Simulation summary

With vdW-DF, we obtain for a nanosheet of ordered WS<sub>1.5</sub>Se<sub>0.5</sub> (#6) (1L nanosheet) (remark: doubtful) an ionization potential of 5.97 eV.
Calculations on YPdAl (#157) with PBEsol yield a density of states within about 0.4 eV of the Fermi level of 0.666 states/eV per atom.
Calculations on a Ga<sub>3</sub>PSb<sub>2</sub>(100) slab (#119) (film thickness 8.5 Å) with PBEsol+D3 yield an electron affinity of 4.28 eV.
Calculations on a KTiS<sub>2</sub>(11-20) slab (#166) (film thickness 7.3 Å) with PBEsol yield a density of states within about 0.2 eV of the Fermi level of 0.501 states/eV per atom, a spin polarisation near the Fermi level of 31.95 % and a largest spin moment on one atom of 0.931 μB.
With PBE, we obtain for a neutral N vacancy in ZrN (I4/mmm) (under -3% of biaxial strain in the (001) plane, 32-atom cell) a mean outward shift of the defect site's first shell of neighbours of 0.026 Å and a largest shift of a host atom of 0.066 Å.
Calculations on the neutral Ru vacancy (site 2 of 2) in ordered W<sub>0.5</sub>Mo<sub>0.5</sub>Ru<sub>3</sub> (#187) (24 atoms/cell) with PBE yield a density of states within about 0.4 eV of the Fermi level of 1.013 states/eV per atom.
When MgSiO3 (enstatite, Pbca) is measured, the band gap is 8.8 eV (300 K, normal-incidence specular reflectance). Calculations on MgSiO<sub>3</sub> (#12) with WC yield a calculated band gap of 4.31 eV.
Calculations on InGaSbP (#8) with PET-OMat-S+D3(BJ) (machine-learned potential) yield an energy of mixing from InGaSb2 and InGaP2 in the P3m1 structure of 1.280 meV/atom.
Calculations on Nb-site Ta in sulvanite Cu<sub>3</sub>NbS<sub>4</sub> (1 in every 4 substituted) with PBEsol yield a substitution energy of -0.03 eV.
Calculations on a Ti<sub>2</sub>CrN<sub>3</sub>(001) slab (#71) (film thickness 8.8 Å) with PBEsol yield a surface energy of 2.78 J/m2.
With PBEsol, we obtain for ordered Ta<sub>0.5</sub>Nb<sub>0.5</sub> (#11) a volume of 17.6 Å³/atom.
With MACE-MPA-0 (machine-learned potential), we obtain for the (010) surface of FeCoNi (Imm2) (3.5 Å film) a surface energy of 2.22 J/m2.
Calculations on an ordered Sn<sub>0.5</sub>Ge<sub>0.5</sub>O<sub>2</sub>(100) slab (#65) (film thickness 6.5 Å) with PBE yield a mean distance to the nearest neighbour of 1.911 Å, a distance between the film's outermost nuclei of 6.365 Å and a shortest distance between two atoms of 1.795 Å.
With r2SCAN, we obtain for a nanosheet of BC<sub>31</sub> a calculated gap between filled and empty levels of 0.000 eV.
With PBE, we obtain for a nanosheet of ordered WS<sub>0.5</sub>Se<sub>1.5</sub> (#10) (1L nanosheet) a calculated smallest direct gap of 1.702 eV.
With r2SCAN, we obtain for a Ga<sub>3</sub>PAsSb(11-20) slab (#156) (film thickness 4.0 Å) an electron affinity of 3.61 eV.
Calculations on VTaO<sub>4</sub> (#22) with PBEsol yield a density of states within about 0.4 eV of the Fermi level of 0.491 states/eV per atom, a spin polarisation near the Fermi level of 91.38 % and a largest spin moment on one atom of 1.772 μB.
When GaSb (F-43m) is measured, the bulk modulus is 56.14 GPa (298 K, isothermal). Calculations on zinc-blende GaSb (F-43m) with PBE yield a bulk modulus of 45 GPa.
Calculations on Se substituting for S (6-fold site) in a sheet of GeBi2S2Te2 (1 in 8) with LDA (remark: doubtful) yield an electron affinity of 5.43 eV.
With PBEsol, we obtain for the (100) surface of ZrTiO4 (Pmn21) (7.8 Å film) an electron affinity of 3.52 eV.
With PBEsol, we obtain for a nanosheet of Janus PtSSe (#156) (thickness of 2 layers) (remark: doubtful) an ionization potential of 5.67 eV.
With PBE, we obtain for Cd<sub>2</sub>HfGeO<sub>6</sub> (#146) a density of 8.030 g/cm³, a mean distance to the nearest neighbour of 2.007 Å, a lattice constant a of 5.457 Å, a lattice constant c of 13.76 Å and a mean distance from Cd to its 3 nearest neighbours of 2.239 Å.
With revPBE, we obtain for a layered LiMoO<sub>2</sub>(11-20) slab (#166) (film thickness 5.5 Å) an electron affinity of 2.75 eV.
As measured, TiSe2 (P-3m1) has a volume of 21.60 Å³/atom (diffraction). Calculations on 1T-TiSe<sub>2</sub> with LDA yield a volume of 20.1 Å³/atom.